Computed values

Q: What does PBEsol give for orthorhombic Cu2SeSO8 (Amm2, no. 38)?
A: The volume is 11 Å³/atom.

Q: What does PBEsol give for the (11-20) surface plane of trigonal Rb2PdC2 (P-3m1, no. 164) (thickness t = 8.0 Å)?
A: The surface energy is 0.4 J/m2.

Task: estimate the PBE result for the (100) surface plane of tetragonal LaCuSb2 (P4/nmm, no. 129) (thickness t = 8.8 Å).
Answer: work function 3.7 eV

Q: What does HSE06 give for tetragonal lanthanum orthovanadate (I4_1/amd, no. 141)?
A: The calculated band gap is 4.5 eV.
Experimentally, LaVO4 (P21/c) has an optical gap of 3.4 eV (roughly, from a Tauc plot that assumes an indirect gap, at room temperature, by diffuse reflectance, on a polycrystal).

Task: estimate the GFN1-xTB (tight binding) result for tetragonal Al5In2GaAs8 (I-4m2, no. 119).
Answer: highest zone-centre vibration of the computed cell 376.1 cm⁻¹ and energy of mixing from InGa3As4 and Al3InAs4 in the P-43m structure -16.67 meV/atom

Q: What does WC give for the (111) surface plane of Au (gold) (thickness t = 14.4 Å)?
A: The density of states within about 0.2 eV of the Fermi level is 0.304 states/eV per atom.

Task: estimate the LDA result for TiSnS4 (Imma) (remark: without LO-TO splitting).
Answer: highest zone-center phonon frequency 368 cm-1

Task: estimate the PBE result for the (100) surface plane of orthorhombic VWN2 (Imm2, no. 44) (thickness t = 8.5 Å).
Answer: density of states within about 0.2 eV of the Fermi level 0.443 states/eV per atom

Q: What does PBEsol give for cubic vanadium(II) oxide?
A: The lattice constant a is 4.130 Å.
As measured, it has a = 4.046 Å (NaCl type).

Task: estimate the SCAN result for a nanosheet of orthorhombic Sn2AsBr (Pmn2_1, no. 31) (2 ML).
Answer: calculated smallest direct gap 0.970 eV

Q: What does PBEsol give for the (001) surface plane of cubic titanium monocarbide (thickness t = 6.4 Å)?
A: The density of states within about 0.2 eV of the Fermi level is 0.196 states/eV per atom.

Q: What does PBE give for a neutral Al-on-Ni antisite in NiCuAl (P3m1) (27-atom cell)?
A: The mean outward shift of the defect site's first shell of neighbours is 0.017 Å and the largest shift of a host atom is 0.107 Å.

Q: What does LDA give for the (0001) surface plane of β-germanium(IV) nitride (thickness t = 4.6 Å)?
A: The calculated smallest direct gap is 0.463 eV.

Task: estimate the PBE result for GaBAs2 (Pmn21).
Answer: highest zone-centre vibration of the computed cell 610.6 cm⁻¹

Task: estimate the PBEsol result for zinc-blende cadmium(II) sulfide.
Answer: volume 25 Å³/atom
When it is measured, the volume is 24.81 Å³/atom (diffraction).

Task: estimate the PBE+D3(BJ) result for a nanosheet of rhombohedral MoSTe (R3m, no. 160) (2 ML) (remark: doubtful).
Answer: ionization energy 3.4 eV

Task: estimate the PET-OMat-S (machine-learned potential) result for the (100) surface plane of tetragonal Ga4AlP2As3 (I-4m2, no. 119) (thickness t = 3.9 Å).
Answer: surface energy 0.5 J/m2

Task: estimate the LDA result for a (11-20)-cut slab of GaAlN2 (about 8 Å thick, with yttrium in place of the outermost aluminum).
Answer: calculated band gap 1.8 eV

Task: estimate the PBEsol result for the (100) surface plane of beta-manganese(IV) oxide (P4_2/mnm, no. 136) (thickness t = 11.1 Å) (remark: not the ground state).
Answer: density of states within about 0.2 eV of the Fermi level 0.280 states/eV per atom, spin polarisation near the Fermi level 88.57 % and largest spin moment on one atom 2.815 μB

Q: What does LDA give for rhombohedral FePSe3 (R-3, no. 148) (remark: doubtful: it includes the strain energy of another functional's geometry)?
A: The formation energy is -0.2 eV/atom.

Task: estimate the rev-vdW-DF2 result for a nanosheet of 4H-niobium(IV) selenide (P-6m2, no. 187) (2 ML) (remark: doubtful: the k-mesh, or the interpolation on it, may be too coarse).
Answer: cleavage energy 0.4 J/m2

Q: What does CHGNet 0.3.0 (machine-learned potential) give for the (010) surface plane of monoclinic hafnium dioxide (P2_1/c, no. 14) (thickness t = 10.4 Å)?
A: The surface energy is 1.8 J/m2.

Q: What does MACE-MPA-0 (machine-learned potential) give for monoclinic PdNiSi2 (P2_1/m, no. 11)?
A: The volume is 13 Å³/atom.

Q: What does PBE+D3(BJ) give for monoclinic NbWSe4 (Pm, no. 6)?
A: The lattice constant a is 5.816 Å, the lattice constant b is 3.358 Å, the lattice constant c is 6.508 Å, the density is 8.115 g/cm³, the mean distance to the nearest neighbour is 2.547 Å and the mean distance from Se to its 3 nearest neighbours is 2.563 Å.

Q: What does SCAN give for a neutral Cu vacancy in SrCuP (P63/mmc) (24-atom cell)?
A: The density of states within about 0.4 eV of the Fermi level is 0.153 states/eV per atom.

Q: What does MS2 give for the (11-20) surface plane of trigonal Cd2SSe (P3m1, no. 156) (thickness t = 8.4 Å)?
A: The electron affinity is 4.1 eV.

Task: estimate the PBE result for 4H-ZnS (P63mc).
Answer: volume 20 Å³/atom
Experimentally, it has a volume of 19.81 Å³/atom (4-layer polytype, diffraction).

Q: What does r2SCAN+rVV10 give for hexagonal SnGe2Si3C6 (P-62m, no. 189)?
A: The hole mass (harmonic mean over directions) is 0.547 m_e, the shear modulus (Hill average) is 47.69 GPa, the Young's modulus (Hill average) is 120.9 GPa, the highest zone-centre vibration of the computed cell is 1051 cm⁻¹ and the Poisson's ratio (Hill average) is 0.268.

Q: What does LDA give for a nanosheet of trigonal ZrTe2 (zirconium(IV) telluride) (P-3m1, no. 164) (1 monolayer)?
A: The cleavage energy is 0.4 J/m2.

Task: estimate the GLLB-SC result for a nanosheet of orthorhombic germanium(II) sulfide (Pnma, no. 62) (3 ML).
Answer: mean electron effective mass 0.49 m_e

Task: estimate the PBE+D3(BJ) result for trigonal HfSSe (P3m1, no. 156).
Answer: lattice constant a 3.656 Å, lattice constant c 5.925 Å, density 7.010 g/cm³, mean distance to the nearest neighbour 2.579 Å and mean spacing of the layers 5.925 Å

Task: estimate the r2SCAN result for a neutral P monovacancy (V_P) (site 2 of 2) in orthorhombic Al5P2As2Sb (Imm2, no. 44) (30-atom supercell) (remark: doubtful).
Answer: net spin moment of the cell 1.009 μB